Q: What does HSE06 defect energies in mass action give for 4H-SiC, doped with 10^20.6 cm⁻³ Ga, grown at 2200 °C with anion share 1 (remark: in holes, at the solubility limit)?
A: The log10 of the doping limit per cm³ is 17.57.

Task: estimate the r2SCAN result for monoclinic Ga$_{2}$Ca$_{3}$N$_{4}$ [C2/c].
Answer: density 4.27 g/cm³, energy above competing phases -36 meV/atom and cohesive energy 4.39 eV/atom
In the lab, it shows a density of 4.211 g/cm³ (α, monoclinic, X-ray density).

Q: What does r2SCAN give for the (001) surface of Pa2Sb [I4/mmm]?
A: The surface energy is 0.70 J/m².

Q: What does an estimate of Eu²⁺'s light (r2SCAN+U ΔSCF and a learned potential's force constants) give for orthorhombic CaSiN$_{2}$ [Pna2$_{1}$]?
A: The estimated Stokes shift of Eu²⁺ is 0.31 eV and the estimated width of Eu²⁺'s emission band at 300 K is 226 meV.

Q: What does r2SCAN give for rhombohedral LuSF [R-3m]?
A: The density is 6.82 g/cm³, the energy above competing phases is 15 meV/atom and the cohesive energy is 5.95 eV/atom.
When LuSF (hexagonal β, P63/mmc) is measured, the density is 6.73 g/cm³ (X-ray density).

Task: estimate the r2SCAN result for tetragonal Sc$_{2}$Ba$_{3}$Na$_{2}$O$_{5}$Se$_{2}$ [I4/mmm].
Answer: volume 19.1 Å³ per atom

Q: What does r2SCAN give for hexagonal Al$_{4}$AcBa [P6/mmm]?
A: The net moment is 0.00 μB per atom.

Task: estimate the r2SCAN result for the cubic Be$_{4}$P$_{6}$N$_{12}$S(211) surface [I-43m] (remark: may be polar).
Answer: surface energy 2.12 J/m²

Task: estimate the r2SCAN+rVV10 result for tetragonal ordered LuOI$_{0.5}$Cl$_{0.5}$ [P4mm].
Answer: energy of formation -3.16 eV per atom

Task: estimate the r2SCAN result for orthorhombic IrScSb [Pnma].
Answer: net moment 0.00 μB per atom

Q: What does PBEsol give for ML MoS$_{2}$ structure no. 202725 (atoms added: 2 O and 1 H, atoms removed: 1 Mo)?
A: The energy from the start is -4.38 eV.

Task: estimate the r2SCAN result for HoRh2Ge2 [I4/mmm].
Answer: energy of formation -0.95 eV per atom

Q: What does r2SCAN give for CaLuPd2 [P4/mmm]?
A: The volume is 20.8 Å³ per atom.

Q: What does PBE give for the (110) surface of antiperovskite Ca3SnO [Pm-3m]?
A: The work function is 1.90 eV.

Q: What does r2SCAN give for Cs2Rb6Sb2O9 [C2/m]?
A: The volume is 24.2 Å³ per atom.

Q: What does r2SCAN+rVV10 give for orthorhombic Cu$_{2}$CsCl$_{3}$ [Cmcm]?
A: The net moment is 0.00 μB per atom.

Q: What does HSE06, with the vacuum from r2SCAN+rVV10 give for the orthorhombic ScOBr(001) surface [Pmmn]?
A: The ionisation energy by HSE06 at the most stable face is 8.05 eV and the electron affinity by HSE06 is 3.18 eV.

Q: What does r2SCAN give for Ag3Sb [Pmmn]?
A: The energy of formation is 0.05 eV per atom.
Experiment gives it a formation enthalpy of 1.13 kJ/mol (powder, EMF of galvanic cells).

Q: What does r2SCAN give for orthorhombic MgF$_{2}$ [Pnma]?
A: The density is 2.97 g/cm³, the energy above competing phases is 60 meV/atom and the cohesive energy is 4.93 eV/atom.
When MgF2 (P42/mnm) is measured, the cohesive energy is 1471 kJ/mol (atomization energy of the solid, per formula unit). When MgF2 (tetragonal, P42/mnm) is measured, the density is 3.177 g/cm³ (single crystal, 298 K).

Task: estimate the r2SCAN+rVV10 result for tetragonal PdScAs [P4/nmm].
Answer: volume 17.2 Å³ per atom

Q: What does r2SCAN give for orthorhombic AgPtPd [Imm2]?
A: The shear modulus is 54 GPa and the Young's modulus is 146 GPa.

Q: What does r2SCAN give for monoclinic Ta$_{2}$SnO$_{6}$ [C2/c]?
A: The energy of formation is -2.74 eV per atom.

Q: What does HSE06 give for orthorhombic Bi$_{2}$Se$_{3}$ [Pnma]?
A: The calculated least direct gap is 1.53 eV.
When Bi2Se3 (rhombohedral alpha, R-3m) is measured, the band gap is 0.35 eV.

Q: What does r2SCAN give for orthorhombic CaKH$_{3}$ [Pnma]?
A: The density is 1.56 g/cm³, the energy above competing phases is 34 meV/atom and the cohesive energy is 2.47 eV/atom.